First-principles data

When tetragonal magnesium cadmium telluride (MgCd3Te4) (I-42m) is calculated with r2SCAN+rVV10, the total magnetic moment per atom is 0.00 μB per atom.

When hexagonal potassium sodium sulfide (KNaS2) (P6_3/mmc) is calculated with DD-r2SCANH, the difference between the lowest direct and fundamental band gaps (E_dir − E_g) in DD-r2SCANH is 0.00 eV.

When tetragonal magnesium iron cobalt germanide (Mg16FeCo15Ge16) (I-42m) is calculated with r²SCAN, the shear modulus μ is 53 GPa and the Young modulus is 134 GPa.

When a tetragonal As32 Be8 Cd7 Hg1 Si16(110) slab (I-4) is calculated with r²SCAN, the E_surf is 0.74 J/m^2.

We ran r2SCAN0 on triclinic Ba7 O32 Sb1 Sr8 (P1) and found that its theoretical band-gap energy is 3.80 eV.

When Ruddlesden-Popper Sr3Fe2O6 (I4/mmm) is calculated with r2SCAN+rVV10, for its lowest face, the surface energy is 0.89 J/m^2 and the ionisation energy (IE) for this crystal face is 3.70 eV.

We ran r2SCAN+rVV10 on orthorhombic barium strontium arsenide (BaSrAs3) (Pnna) and found that its density ρ is 5.19 g/cc, its decomposition energy (negative if stable) is 71 meV/atom, its cohesive energy is 3.72 eV/atom and its total DOS at the Fermi energy is 0.30 per eV per atom.

We ran r²SCAN on rhombohedral B1 N15 Ti24 (R3) (no spin) and found that its density ρ is 5.05 g/cc, its cohesive energy is 6.30 eV/atom and its total DOS at the Fermi energy is 0.454 per eV per atom.

When Ga2S3 (Cc) is measured, the bulk modulus is 49 GPa (powder, high-pressure X-ray diffraction data of Lai et al.). We ran r2SCAN+rVV10 on monoclinic Ga2S3 (Cc) and found that its B_0 is 43 GPa.

We ran r²SCAN on tetragonal chromium nickel antimonide (CrNi15Sb4) (P4/mmm) and found that its B_0 is 188 GPa.

We ran r²SCAN on a tetragonal Mo8 Na8 O32 Pa1 Tb1(101) slab (I-4) (remark: may be polar) and found that its E_surf is 0.62 J/m^2.

We ran r²SCAN on orthorhombic La-Ir-Zn-Ga compound La8Ir24ZnGa15 (Cmm2) and found that its density ρ is 13.40 g/cc, its decomposition energy (negative if stable) is 0 meV/atom, its cohesive energy is 5.87 eV/atom and its total DOS at the Fermi energy is 0.56 per eV per atom.

We ran r²SCAN on a neutral Ni vacancy in FeCoNi3 (Cmcm) and found that its vacancy-induced change in total magnetic moment is -0.69 μB.

As measured, Ga2O3 (R-3c) has a band gap of 5.1 eV (α, corundum). We ran GW (G₀W₀@r2SCAN) on alpha-Ga2O3 (R-3c) (start: r²SCAN) and found that its theoretical band-gap energy is 5.24 eV.

We ran r2SCAN+rVV10 on SrHgSiSe4 (Ama2) and found that its total magnetic moment per atom is 0.00 μB per atom.

We ran HSE06+D3 on monoclinic dysprosium tungsten oxide (DyWO4) (P2/c) and found that its density ρ is 9.61 g/cc and its decomposition energy (negative if stable) is 60 meV/atom.